DFT results

In<sub>3</sub>P<sub>2</sub>As (space group #119), biaxially strained by +0.8% in the (100) plane
functional: PET-OMat-S (machine-learned potential)
atomic volume: 28 Å3/atom

orthorhombic platinum monosilicide (space group #62), uniaxial strain ∥ [100]: +1%
functional: PET-OMAD-S (machine-learned potential)
atomic volume: 15 Å3/atom
observed: unstrained PtSi (Pnma): volume = 14.79 Å³/atom (diffraction)

Ti<sub>3</sub>C<sub>2</sub>Ge MAX phase, biaxially strained by +2.4% in the (0001) plane
functional: DFT-PBE
atomic volume: 13 Å3/atom

cubic perovskite KNiF3 (space group Pm-3m), +1.5% biaxial strain in the (001) plane
functional: DFT-r2SCAN
atomic volume: 13 Å3/atom

TiMoAgCu<sub>2</sub> (space group #107)
functional: DFT-PBEsol
atomic volume: 14 Å3/atom

Li<sub>4</sub>In<sub>3</sub>GaSe<sub>8</sub> (space group #160), biaxially strained by +0.5% in the (0001) plane
functional: DFT-PBE
atomic volume: 26 Å3/atom

Sn<sub>2</sub>S<sub>3</sub>Se (space group #11)
functional: PET-OMAD-S+D3(BJ) (machine-learned potential)
atomic volume: 22 Å3/atom

Ti<sub>3</sub>Se<sub>2</sub>Te<sub>4</sub> (space group #156)
functional: PBE+D3(BJ)
atomic volume: 24 Å3/atom